Computed values

PBEsol+D3(BJ) gives Ca2BaSb2 [No. 164] a formation energy of -1.1 eV per atom. PET-OMAD-S (machine-learned potential) gives GaAlScN3 [No. 156] a formation energy of -1.2 eV per atom. r2SCAN meta-GGA gives CoRuZrSi2 [No. 119] a formation energy of -0.8 eV per atom. DFT (PBE) predicts that BeHgZnTe3 [P3m1] has a formation energy of -0.3 eV per atom. r2SCAN meta-GGA gives In2SnNi3 [No. 187] a formation energy of -0.2 eV per atom. r2SCAN+SOC predicts that AgInSn [R3m] (remark: doubtful: it includes the strain energy of another functional's geometry) has a formation energy of 0.1 eV per atom. DFT-LDA predicts that TaHfC2 [No. 187] (remark: doubtful: it includes the strain energy of another functional's geometry) has a formation energy of -0.6 eV per atom. DFT (PBEsol) gives MoNbTiC2 [No. 160] a formation energy of -0.6 eV per atom. DFT (PBE) gives Cu4I3Cl [P-43m] a formation energy of -0.3 eV per atom. DFT (PBE) gives AlMoTiC [No. 186] (remark: doubtful: it includes the strain energy of another functional's geometry) a formation energy of -0.5 eV per atom. PET-OMAD-S (machine-learned potential) gives Mg2CaSb2 [No. 164] a formation energy of -0.7 eV per atom. DFT (PBE) gives GeSiC2 [No. 160] (remark: doubtful: it includes the strain energy of another functional's geometry) a formation energy of 0.3 eV per atom. DFT (PBEsol) predicts that HfTa3B8 [P6/mmm] has a formation energy of -0.8 eV per atom. MACE-MPA-0 (machine-learned potential) predicts that B1 cadmium(II) telluride has a formation energy of -0.3 eV per atom. In the lab, CdTe (ZnS type, F-43m) shows a formation enthalpy of -102.5 kJ/mol (298 K). DFT-LDA predicts that B27-titanium monoboride (remark: doubtful: it includes the strain energy of another functional's geometry) has a formation energy of -0.9 eV per atom. When it is measured, the formation enthalpy is -167.2 kJ/mol (SHS calorimetry). DFT (PBEsol) gives Heusler SnNi2Sc a formation energy of -0.6 eV per atom. SevenNet-0 (machine-learned potential) predicts that A15 IrNb3 has a formation energy of -0.4 eV per atom. MACE-MPA-0+D3(BJ) (machine-learned potential) gives cubic perovskite cesium strontium chloride a formation energy of -2.5 eV per atom. PET-MAD-S 1.6 (machine-learned potential) predicts that Cd2PbS3 [I-4m2] has a formation energy of -0.7 eV per atom. DFT (PBEsol) gives Ta2VN3 [P-6m2] a formation energy of -1.3 eV per atom. r2SCAN meta-GGA predicts that strontium monosilicide (SrSi) [No. 63] has a formation energy of -0.6 eV per atom. In experiments on SrSi (Cmcm), the formation enthalpy is -103.4 kJ/mol, or -0.5358 eV/atom (powder, 298 K, Knudsen effusion mass spectrometry and weight loss). DFT (PBEsol) predicts that NbHfC2 [No. 164] has a formation energy of -0.3 eV per atom. PET-OMAD-S (machine-learned potential) gives VZr2CN2 [No. 107] a formation energy of -1.3 eV per atom. PET-OMat-S+D3(BJ) (machine-learned potential) gives Al2GaP2As [No. 119] a formation energy of -0.5 eV per atom. PBE+D3 gives In2PN [No. 115] a formation energy of 0.0 eV per atom. DFT-LDA predicts that CdMgSe2 [No. 160] has a formation energy of -0.9 eV per atom. revTPSS predicts that ZnHgS2 [No. 186] (remark: doubtful: it includes the strain energy of another functional's geometry) has a formation energy of -0.4 eV per atom. MACE-MPA-0 (machine-learned potential) gives zinc-blende magnesium selenide a formation energy of -1.3 eV per atom. When MgSe (NaCl type (B1), Fm-3m) is measured, the formation enthalpy is -272 kJ/mol (298 K). DFT (PBEsol) gives AlPS4 [I-4] a formation energy of -0.6 eV per atom. DFT (PBEsol) gives Ge5C3 [No. 215] a formation energy of 0.6 eV per atom. vdW-DF-C09 gives SnCaF6 [No. 225] a formation energy of -3.2 eV per atom. DFT (PBEsol) gives WTiC [No. 119] a formation energy of -0.4 eV per atom.